Computed values

rVV10 run on Ga3B5N6P2 (P3m1) finished: volume = 14 Å3/atom
PBEsol run on TaVH (Cm), +1% biaxial strain in the (001) plane finished: volume = 11 Å3/atom
PET-OMat-S (machine-learned potential) run on ZrTi3Si3Ge (Pm), +1.6% biaxial strain in the (001) plane finished: volume = 16 Å3/atom
PET-OMat-S (machine-learned potential) run on 18R-ZnS (R3m) finished: volume = 20 Å3/atom; vs measured: ZnS (8-layer polytype, P63mc): volume = 19.71 Å³/atom (diffraction)
PBEsol run on half-Heusler LiMgP (F-43m) finished: volume = 18 Å3/atom
PBEsol run on ordered CdS0.5Se0.5 (R-3m) finished: volume = 21 Å3/atom
r2SCAN run on CdSiN2 (R3m), +0.5% biaxial strain in the (0001) plane finished: volume = 12 Å3/atom
PBEsol run on ScCu3Se3 (R-3), at 15 GPa finished: volume = 15 Å3/atom